Computed values

With RPA@r2SCAN, we obtain for Ba2ZnO3 [P-3m1] (remark: doubtful: it includes the strain energy of another functional's geometry) an E_f of -2.2 eV per atom. With LDA, we obtain for Cs2MgPb [Cmcm] an E_f of -0.3 eV per atom. With GGA-PBEsol, we obtain for Sr3Mg3In2Ga [P-62m] an E_f of -0.3 eV per atom. With r²SCAN, we obtain for Cu2In4AsPSe4 [C222] an E_f of -0.5 eV per atom. Calculations on Ti6MoFe [I4/mmm] with PET-OMat-S (machine-learned potential) yield an E_f of -0.1 eV per atom. With SCAN, we obtain for Na5InF8 [R-3m] (remark: doubtful: it includes the strain energy of another functional's geometry) an E_f of -2.9 eV per atom. Calculations on RuGa2 [P4/mmm] with GGA-PBEsol yield an E_f of -0.3 eV per atom. Measurements on RuGa2 (Fddd) find a formation enthalpy of -123 kJ/mol (powder, high-temperature direct synthesis calorimetry). Calculations on Nb2SiC [P6_3/mmc] with PET-OMAD-S (machine-learned potential) yield an E_f of -0.6 eV per atom. With GGA-PBEsol, we obtain for MoP2 [C2/m] an E_f of -0.6 eV per atom. With LDA, we obtain for WV3O8 [Cmmm] (remark: doubtful: it includes the strain energy of another functional's geometry) an E_f of -2.7 eV per atom. With GGA-PBEsol, we obtain for MnPd5Co6 [Cmmm] an E_f of 0.1 eV per atom. Calculations on BaCuMnS3 [P21/m] with r²SCAN (remark: doubtful: it includes the strain energy of another functional's geometry) yield an E_f of -1.2 eV per atom. With GGA-PBEsol, we obtain for MgCoSn2O6 [R3] an E_f of -1.7 eV per atom. Calculations on Ta4SnC2Se [P-6m2] with GGA-PBEsol yield an E_f of -0.5 eV per atom. Calculations on K4PdP2 [R-3m] with r2SCAN-L (remark: doubtful: it includes the strain energy of another functional's geometry) yield an E_f of -0.4 eV per atom. With GGA-PBEsol, we obtain for Ru4Rh3Co [Pm] an E_f of 0.0 eV per atom. With rSCAN, we obtain for Hf3VCo2Ge3 [Amm2] (remark: doubtful: it includes the strain energy of another functional's geometry) an E_f of -0.6 eV per atom. Calculations on Ti2ZrSe2Te4 [P3m1] with HSE (remark: doubtful: it includes the strain energy of another functional's geometry) yield an E_f of -0.9 eV per atom. Calculations on Li2LaSi2 [P4/mmm] with HSE (remark: doubtful: it includes the strain energy of another functional's geometry) yield an E_f of -0.5 eV per atom. With LDA, we obtain for KAlSe2 [I-42d] an E_f of -1.1 eV per atom. Calculations on Pd4In3Sn3 [P3m1] with r²SCAN yield an E_f of -0.4 eV per atom. Calculations on Sc6CuTeSe [P-62c] with r2SCAN+SOC yield an E_f of -0.8 eV per atom. Calculations on Hf2C [P-3m1] with r²SCAN yield an E_f of -0.8 eV per atom. Calculations on ScV2B6 [P6/mmm] (ordered, space group P6/mmm, 42% unlike pairs) with optB88-vdW (remark: doubtful: it includes the strain energy of another functional's geometry) yield an E_f of -0.8 eV per atom. With GGA-PBEsol, we obtain for NbWMn4 [P-3m1] an E_f of -0.2 eV per atom. Calculations on CaAg2PbSSe3 [P1] with GGA-PBEsol yield an E_f of -0.5 eV per atom. Calculations on CaMgPd2Si2 [P-3m1] with optB88-vdW (remark: doubtful: it includes the strain energy of another functional's geometry) yield an E_f of -0.7 eV per atom. Calculations on CuAl2PS2 [I-4m2] with r²SCAN yield an E_f of -0.9 eV per atom. With r²SCAN, we obtain for AlMnPd6 [P4/mmm] an E_f of -0.5 eV per atom. Calculations on BiNbSe4 [Pnna] with GGA-PBEsol yield an E_f of -0.4 eV per atom. With MACE-MPA-0 (machine-learned potential), we obtain for ScIrRh2 [P4/mmm] an E_f of -0.6 eV per atom. Calculations on ScPO4 [Cmcm] with GGA-PBEsol yield an E_f of -3.0 eV per atom.